Calculated properties

crystal & space group & case & theory & remark & result & measured \\
\hline
orthorhombic SiS2 & Ibam & - & revPBE & it relaxed far from the starting structure & lattice constant a 7.667 Å; lattice constant b 13.413 Å; lattice constant c 5.619 Å & a = 5.564 Å (structure determination, on the paper's own axes) \\
B20 ReSi & - & - & PBEsol & - & volume 13 Å³/atom & volume = 13.61 Å³/atom (diffraction) \\
B20 OsSi & - & - & MACE-MPA-0 (a learned potential that was trained on PBE), at its own relaxed structure and not DFT's & - & volume 13 Å³/atom & volume = 13.22 Å³/atom (diffraction) \\
HgCl & I4/mmm & - & vdW-DF-cx & without LO-TO splitting & top optical phonon 262 cm-1 & highest zone-centre phonon = 279 cm⁻¹ (Raman and infrared spectroscopy) \\
dhcp La & #194 & - & rVV10 & - & spin moment of La 0.00 μB & - \\
perovskite YbFeO3 & - & - & HSE06+D3 & - & calculated band gap 3.6 eV & optical gap = 2.1 eV (orthorhombic) \\
tetragonal O4 P1 Yb1 & #141 & - & PET-OMat, harmonic, on a structure that the potential relaxed and DFT didn't & without LO-TO splitting & top optical phonon 1023 cm-1 & highest zone-centre phonon = 1065 cm⁻¹ (295 K, micro-Raman) \\
hexagonal chromium gallium carbide (Cr2GaC) & #194 & - & optB86b-vdW & - & volume 11 Å³/atom & - \\
cubic magnesium silicide (Mg2Si) & #225 & - & revPBE & - & isotropic shear modulus 44.3 GPa; isotropic Young's modulus 104 GPa; isotropic Poisson's ratio 0.168; elastic constant C11 113 GPa; elastic constant C12 21.3 GPa; elastic constant C13 21.3 GPa & shear modulus = 47.6 GPa (single crystal, isotropic average of measured single-crystal elastic constants), Young's modulus = 120 GPa (antifluorite), Poisson's ratio = 0.18, C11 = 121 GPa, C12 = 22 GPa \\
L21 Ni2TaAl & - & - & revTPSS & - & energy of formation -0.4 eV/atom & - \\
rock-salt TiN & - & - & r²SCAN+D3 & - & bulk modulus 306 GPa & bulk modulus = 325 GPa (cubic) \\
zinc-blende GaAs & #216 & - & RPBE & - & energy of formation -0.3 eV/atom & formation enthalpy = -71 kJ/mol, or -0.368 eV/atom (298 K) \\
tugarinovite (MoO2) & - & - & revPBE+D3 & - & calculated band gap 0.0 eV & - \\
orthorhombic barium mercury sulfide (Ba2HgS5) & #62 & at the r2SCAN+rVV10 geometry & DD-RSH-CAM with spin-orbit coupling & - & calculated band gap 3.3 eV & - \\
monoclinic Eu1 K1 S4 Si1 & #4 & - & r²SCAN0 & - & volume 25 Å³/atom & volume = 24.64 Å³/atom (170 K, diffraction) \\
NaNO2 & Imm2 & - & rev-vdW-DF2 & - & volume 13 Å³/atom & volume = 13.00 Å³/atom (30 K, diffraction) \\
phenakite-type Li2MoO4 & - & - & BEEF-vdW & - & volume 14 Å³/atom & volume = 13.49 Å³/atom (150 K, diffraction) \\
chalcopyrite ZnSiP2 & I-42d & - & r²SCAN+D3 & - & lattice constant a 5.351 Å; lattice constant c 10.416 Å & a = 5.4, c = 10.441 Å (chalcopyrite, 298 K) \\
monoclinic I6 Pb5 S2 & #12 & - & r²SCAN-L & - & lattice constant a 14.776 Å; lattice constant b 4.496 Å; lattice constant c 14.861 Å; cell angle β 98.51 degrees & a = 14.338, b = 4.437, c = 14.552 Å (single crystal, single-crystal X-ray diffraction, on the paper's own axes) \\
cubic potassium sulfide (K2S) & #225 & at the r2SCAN+rVV10 geometry & evGW0 & - & calculated least direct gap 4.83 eV & - \\
CsBiGeS4 & P21/c & - & r²SCANh & - & volume 30 Å³/atom & volume = 28.72 Å³/atom (153 K, diffraction) \\
cubic SrTiO3 & - & - & optB86b-vdW & - & bulk modulus 181 GPa & bulk modulus = 174 GPa \\
cubic Rb2S & - & - & MS2 & - & lattice constant a 7.713 Å & a = 7.65 Å (antifluorite) \\
rock-salt HfC & Fm-3m & - & revTPSS & - & bulk modulus 249 GPa & bulk modulus = 242 GPa (B1 NaCl, 298 K) \\
cubic intermetallic YAl2 & #227 & - & PBE0 & - & volume 20 Å³/atom & - \\
orthorhombic samarium bismuth tungsten oxide (SmBiW2O9) & #62 & at the r²SCAN equilibrium geometry & LC-ωPBE & 4f levels left out & calculated band gap 9.4 eV & - \\
CrB-type NbB & - & - & SCAN & - & lattice constant a 3.301 Å; lattice constant b 8.732 Å; lattice constant c 3.160 Å & a = 3.298, b = 8.724, c = 3.166 Å (diffraction, on the paper's own axes) \\
NaSi3BO8 & P-1 & - & PBE0 & - & isotropic shear modulus 49.9 GPa; isotropic Young's modulus 122 GPa; isotropic Poisson's ratio 0.222; elastic constant C11 227 GPa; elastic constant C12 12.0 GPa; elastic constant C13 48.8 GPa & - \\
ferroelectric LiNbO3 & R3c & - & revPBE & - & energy of formation -2.4 eV/atom & formation enthalpy = -1365.2 kJ/mol, or -2.8299 eV/atom (hexagonal, 298 K) \\
spinel MnV2O4 & - & - & PBE+D3 & D3 may have made this false & calculated band gap 0.0 eV & - \\
perovskite TbMnO3 & - & - & r²SCAN+rVV10 & the highest polar mode's & TO phonon at Γ 596 cm⁻¹ & - \\
trigonal intermetallic Pt2Al3 & #164 & - & HSEsol & - & volume 16 Å³/atom & - \\